Simulation summary

In experiments on InSe (phase not stated), the electron mass is 0.143 m_e. We ran r2SCAN+D3(BJ) on beta-indium monoselenide and found that its electron band mass is 0.12 m0.
When the (100) surface plane of tetragonal lutetium nickel borocarbide (LuNi2B2C) (#139) (d_slab = 5.2 Å) is calculated with r²SCAN, the WF is 4.25 eV.
We ran r2SCAN+SOC on orthorhombic La4N2Se3 (#58) (remark: doubtful: it includes the strain energy of another functional's geometry) and found that its formation energy from the elements is -2.12 eV per atom.
We ran PBE+D3(BJ) on a gallium-on-zinc substitution (Ga_Zn) in rhombohedral zinc silicon nitride (ZnSiN2) (#160) (substituted fraction x = 1/7) and found that its substitutional energy is 0.13 eV.
We ran PBEsol on a neutral silicon vacancy (V_Si) (site 1 of 3) in monoclinic silicon dioxide (SiO2) (#5) (supercell of 24 atoms) and found that its net magnetic moment of the simulation cell (spin only) is 4.001 μ_B.
In the lab, GaLaO3 (R-3c) shows a volume of 11.91 Å³/atom (diffraction). When rhombohedral GaLaO3 (#167) is calculated with PBEsol, the volume is 11.7 Å3/atom.
We ran PBE0@PBE on the (010) surface of MgSn2O3 (P21/m) (4.0 Å film) and found that its VBM depth below vacuum is 5.88 eV.
We ran PBEsol on a tungsten-on-titanium substitution (W_Ti) in tetragonal TiMoAl6 (#123) (-1.2% (001) epitaxial strain, dopant fraction 1/4) and found that its density of states within about 0.4 eV of the Fermi energy is 0.344 states/eV per atom.
When cubic Li3Mg5 (#229) is calculated with PBE, the density of states within about 0.4 eV of the Fermi energy is 0.358 states/eV per atom, the mixing energy relative to Li and Mg in the Im-3m structure is -65.21 meV atom⁻¹ and the largest normal-mode wavenumber at the simulation cell's Brillouin-zone center is 323.3 cm^-1.
When a tin-on-germanium substitution (Sn_Ge) in triclinic GeSi5 (#2) (substituted fraction x = 1/4) is calculated with PBE, the cell parameter a is 3.926 Å, the cell parameter along the b axis is 6.802 Å, the unit cell dimension c is 10.36 Å, the average distance from the dopant site to its 4 nearest neighbors is 2.548 Å and the volumetric strain based on volume per atom is 2.047 %.
We ran PBEsol on monoclinic GeSi2O6 (#5) and found that its cell parameter a is 8.659 Å, its cell parameter along the b axis is 4.923 Å, its unit cell dimension c is 5.506 Å and its interaxial angle β in the conventional cell is 90.64 deg.
When tetragonal GaBP2 (#115) is calculated with PBE, the hole conductivity effective mass (directional harmonic mean) is 0.245 m0.
We ran HSE06@PBE on a freestanding sheet of trigonal PbHgTe2 (#156) (number of layers: 1) (remark: doubtful) and found that its VBM depth below vacuum is 5.57 eV.
When a neutral Ir interstitial in K4IrO4 (I4/m) (36-atom cell) is calculated with r2SCAN+D3(BJ), the net magnetic moment of the simulation cell (spin only) is 11 μ_B and the largest local spin magnetic moment μ_spin is 1.161 μ_B.
When a cadmium-on-silver substitution (Cd_Ag) in cubic LiAg2Ga (#225) (substituted fraction x = 1/16) is calculated with vdW-DF-C09, the density of states within about 0.4 eV of the Fermi energy is 0.265 states/eV per atom.
Experimentally, ZrO2 (tetragonal, P42/nmc) has a mean surface energy of 0.9 J/m² (powder, nanostructure, surface enthalpy, nanocrystalline, area from XRD crystallite size, oxide melt solution calorimetry). When the (100) surface of ZrO2 (P42/nmc) (7.2 Å film) is calculated with r²SCAN, the surface energy σ is 1.20 J/m^2.